Within r²SCAN+rVV10, BaCdAsF (space group P4/nmm) is found to have a magnetic moment of 0.00 Bohr magnetons per atom.

Within r²SCAN+rVV10, GaCdAgTe3 (space group Cm) is found to have a r2SCAN-BTE κl ∥ a at 300 K of 1.42 W/(m·K), a b-axis lattice thermal conductivity at 300 K from the Boltzmann transport equation with r2SCAN of 1.88 W/(m·K), a c-axis κ_lat at 300 K from first-principles Boltzmann transport (r²SCAN) of 1.47 W/(m·K), a phonon mean-free-path at a normalised accumulated thermal conductivity of 0.5 at 300 K (Peierls–Boltzmann equation, r²SCAN) of 41.5 nm, a Tr(κL)/3 of the isotopically pure material at 300 K (BTE, r2SCAN functional) of 1.61 W/(m·K) and a proportion of heat-carrying phonon scattering due to four-phonon interactions in an r2SCAN BTE calculation at 300 K of 29.6 %.

AlTi2B2 (space group Cmmm) was studied in DFT (r2SCAN), where its bulk modulus B0 equals 178 GPa.

Within r²SCAN+rVV10, Zr2Se3S (space group Pm) is found to have a magnetic moment of 0.00 Bohr magnetons per atom.

Within DFT (r2SCAN), MgSr3O (space group Pm-3m) is found to have a shear elastic modulus of 19 GPa and an elastic modulus (E) of 48 GPa.

Within r²SCAN+rVV10, SrCaSn (space group Pnma) is found to have a volume of 34.5 Å³ per atom. Experiment gives it a volume of 35.12 Å³/atom (diffraction).

SnTi3O8 (space group P2) was studied in r²SCANh, of the electrons alone, at long wavelengths, where its birefringence Δn equals 0.150 and its refractive index n equals 2.338.

Within Boltzmann equation in r²SCAN+rVV10, InGaAlSb3 (space group Imm2) is found to have a wave-like tunneling fraction of the lattice thermal conductivity at 300 K from r2SCAN with van der Waals corrections of 0.27 %, an anisotropy factor κ_lat(max)/κ_lat(min) at T = 300 K from the BTE with the r2SCAN meta-GGA of 1.65, a smallest principal value of the lattice thermal conductivity tensor at 300 K from the Boltzmann transport equation with r²SCAN of 10.39 W/(m·K), a mean fractional phonon linewidth ⟨Γ/ω⟩ at T = 300 K from vdW-corrected r²SCAN of 0.6 % and a directionally averaged lattice thermal conductivity κL at 300 K from the r2SCAN phonon BTE of 14.76 W/(m·K).

BaCaSn (space group Pnma) was studied in AMSET without the carriers' screening of phonons (r²SCAN's bands fitted to HSE06's, with spin-orbit coupling), where its μe (AMSET, 600 K) equals 50 cm²/Vs, its AMSET power factor at 600 K and optimal electron doping equals 6.6 μW/(cm K²), its AMSET-predicted Seebeck coefficient α at 600 K for 10¹⁹ cm⁻³ electron doping equals -263 μV K⁻¹, its peak n-type ZT at 600 K with an assumed lattice thermal conductivity equals 0.32, its AMSET-calculated n-type mobility at 600 K along the axis with the second-highest mobility equals 26 cm²/Vs and its inverse electron lifetime due to polar phonons in the impurity-free crystal at 600 K equals 99.1 per ps.

Mn3Fe5 (space group Cmmm) was studied in DFT (r2SCAN), where its magnetic moment equals 1.98 Bohr magnetons per atom.

Within an optimally tuned hybrid (PBE-based), Lu2Ba3O6 (space group I4/mmm) is found to have a tuned short-range exact-exchange mixing parameter of 25.5 % and a quadratic spread of the Wannier function used to tune the functional of 1.51 Å².

ordered AlSb0.5As0.5 (space group I-42d) was studied in HSE06+D3, where its volume equals 24.9 Å³ per atom.

Within DFT (r2SCAN), Zr2BaO5(100) (space group C2/m) is found to have a γ_surf of 0.98 J/m^2.

Within r²SCAN+U, V2HoCaO6 (space group P21) is found to have a minimum optical vibrational frequency of 97 cm^-1.

Within DFT (r2SCAN), the (310) surface of AgCdAlTe3 (space group C2221) is found to have an ionization energy of 5.50 eV.

Within hybrid DFT (HSE06), ZrLa2O5 (space group Pnma) is found to have a ΔHf of -3.59 eV/atom.

Within hybrid DFT (HSE06), Al3TmC3 (space group P63/mmc) is found to have a ΔHf of -0.42 eV/atom.

Within DFT (r2SCAN), Mg3In2Se6 (space group R3) is found to have a bulk modulus B0 of 33 GPa.

AlPd6Se2 (space group I4mm) was studied in DFT (r2SCAN), where its shear elastic modulus equals 31 GPa and its elastic modulus (E) equals 86 GPa.

BeAg2SiTe4 (space group I-4) was studied in r²SCAN+rVV10, where its volume equals 27.6 Å³ per atom.

Within DFT (r2SCAN), RuAs3O7 (space group C2221) is found to have a volume of 13.0 Å³ per atom.

NiAsO3 (space group P1) was studied in DFT (r2SCAN), where its volume equals 11.8 Å³ per atom.

Within r²SCAN, from the Fermi surface, Nb4KO4F2 (space group P4/mmm) is found to have a direction-averaged plasma frequency of 3.06 eV.

Within Boltzmann equation in r²SCAN, Al5P3Se3 (space group Cm) (temperature: 300, grain: 20) is found to have a directionally averaged lattice thermal conductivity κL at 300 K from the r2SCAN phonon BTE of 17.36 W/(m·K), a smallest principal value of the lattice thermal conductivity tensor at 300 K from the Boltzmann transport equation with r²SCAN of 15.73 W/(m·K), an anisotropy factor κ_lat(max)/κ_lat(min) at T = 300 K from the BTE with the r2SCAN meta-GGA of 1.20, an average phonon broadening relative to mode frequency at 300 K from the BTE with the r2SCAN functional of 0.47 %, a relative coherence contribution to the lattice thermal conductivity at 300 K (BTE, r2SCAN) of 0.53 % and a r2SCAN orientationally averaged lattice thermal conductivity κ_lat for 20 nm grains at 300 K of 3.12 W/(m·K).

CsCl-type InPd(111) was studied in DFT (r2SCAN), where its γ_surf equals 1.01 J/m^2.

Ga2Cu2Te3S (space group C2) was studied in AMSET without the carriers' screening of phonons (r²SCAN's bands fitted to HSE06's, with spin-orbit coupling), where its AMSET hole drift mobility at T = 600 K equals 55 cm²/Vs, its maximum p-type power factor at 600 K from AMSET equals 24.3 μW/(cm K²), its p-type Seebeck coefficient S (10¹⁹ cm⁻³, 600 K, AMSET) equals 380 μV K⁻¹, its figure of merit zT at 600 K and optimal hole doping, using an assumed value of κl equals 0.81, its second-best-axis μp at 600 K computed with AMSET equals 53 cm²/Vs and its hole POP scattering rate at 600 K (undoped crystal) equals 47.4 per ps.

GaFeBi2O6 (space group R3) (temperature: 300) was studied in Boltzmann equation in r²SCAN+U (remark: without scattering by spins), where its average κ_lat (r2SCAN+U, 300 K) equals 3.53 W/(m·K), its minimum over directions of the lattice thermal conductivity κl at 300 K from Boltzmann transport using r2SCAN with a Hubbard U correction equals 3.38 W/(m·K) and its r2SCAN+U Boltzmann-transport phonon thermal conductivity anisotropy factor (highest/lowest direction) at T = 300 K equals 1.06.

Within DFT (r2SCAN), La5As4S (space group Immm) is found to have a ΔHf of -1.98 eV/atom.

Within hybrid DFT (HSE06), InCaN (space group P4/nmm) is found to have a calculated band-gap energy of 0.00 eV.

zinc-blende beryllium polonide (space group F-43m) was studied in r²SCAN, averaged at 300 K, over all directions, where its ⟨mh*⟩ equals 0.37 m_e.

Within r²SCAN+rVV10, In3Ba7O2 (space group I4/mmm) is found to have a ΔHf of -1.23 eV/atom.

V4ZnCu3O14 (space group P1) was studied in r²SCAN+U with independent particles and r²SCAN+U's gap, at 589 nm, where its double refraction at 589 nm (if that is longer than the direct-gap wavelength) equals 0.334 and its n at 589 nm (for ħω < direct Eg) equals 2.48.